crystal; space group; system; method; remark; net magnetization [Bohr magnetons per atom]; measured
TaRhCoCd; I-4m2; on the lattice of TaRhCoZn; r²SCAN; -; 0.00; -
orthorhombic MgFeO2; Pmmm, No. 47; -; PBEsol; -; 0.00; -
Pb2CoTeO6; R-3; +3.6% uniaxial strain along [0001]; HSE12s; -; 0.30; -
SrEuPd2As2; Imm2; -; PBEsol; -; 1.09; -
tetragonal Y2CoNi; P4/mmm, No. 123; -; PBEsol; -; 0.11; -
isoferroplatinum (FePt3); -; uniaxial strain ∥ [111]: +1.6%; r²SCAN; not the ground state; 1.18; unstrained Fe0.25Pt0.75 (alloy, Fm-3m): saturation moment per atom = 0.94 μB (4.2 K, magnetization)
MnNi2InN; P4/mmm; -; BLYP; doubtful: the run may have ended in a false, metastable or unconverged electronic or spin state; 0.24; -
monoclinic CoPtRu6Si8; Pm, No. 6; -; PBEsol; -; 0.03; -
FeW3; Fm-3m; -; HSE03; -; 0.60; -
tetragonal Ag2CoSiTe4; I-42m, No. 121; under biaxial strain of +0.8% in the (001) plane; mBEEF; -; 0.37; -
monoclinic Pb2Mn2STe3; C2/m, No. 12; lattice fixed to that of Pb2Cd2STe3; PBEsol; -; 1.25; -
hexagonal Co3Ru; P-6m2, No. 187; -; PBEsol; -; 0.99; -
tetragonal Sr2Mn2OSe2F2; I4/mmm, No. 139; FM ordering; PBEsol; -; 0.94; -
monoclinic double perovskite Sr2CrSbO6; C2/m, No. 12; spin spiral with a rotation angle of 120°; PBEsol; -; 0.00; -
cubic MgFeIr2; Fm-3m, No. 225; -; HSE06; -; 1.06; -
monoclinic CrPt3Se8; C2/m, No. 12; -; vdW-DF-cx; -; 0.23; -